Formula & Space group & Case & Theory & Remark & Result & measured \\
\hline
SrZn$_{2}$GeSi & I4mm & (1 0 0) slab, thickness t = 6.5 Å & r2SCAN+SOC & - & work function 3.83 eV & - \\
RbBrCl$_{2}$ & R$\bar{3}$m & neutral rubidium vacancy (VRb), vs. pure elements, 48 atoms/cell & mBEEF & doubtful: it includes the strain energy of another functional's geometry & defect formation energy 5.42 eV & - \\
Co$_{3}$Pt$_{3}$Ni$_{2}$ & Immm & - & GGA-PBEsol & - & computed band gap 0.00 eV & - \\
Cd$_{3}$Hg$_{5}$Te$_{8}$ & Cm & substitutional bismuth on the tellurium site (BiTe) (site 6 of 8), site fraction 1/16 & GAM & doubtful: the moment doesn't fit the electron count, so bands are partly filled on this k-mesh & net spin moment of the cell 0.652 μB; largest spin moment on one atom 0.131 μB & - \\
Cr$_{2}$WS$_{2}$Se$_{4}$ & Cm & - & HSE & doubtful: a missing or small moment may come from starting with too little spin, or none & computed band gap 0.99 eV & - \\
Y$_{6}$Sb$_{5}$Se & C2/m & - & MACE-MPA-0 (machine-learned potential) & - & energy of formation -1.29 eV per atom & - \\
alpha-Sr$_{2}$VO$_{4}$ & - & - & GGA-PBEsol & - & lattice constant a 3.778 Å; lattice constant c 12.56 Å & a = 3.837, c = 12.543 Å (powder, 280 K, high-resolution synchrotron XRD) \\
Cu$_{2}$RhSe$_{4}$ & P2/m & neutral nitrogen interstitial (N$_{\mathrm{i}}$), 28-site supercell & HISS & - & density of states within about 0.4 eV of the Fermi level 0.272 states/eV per atom & - \\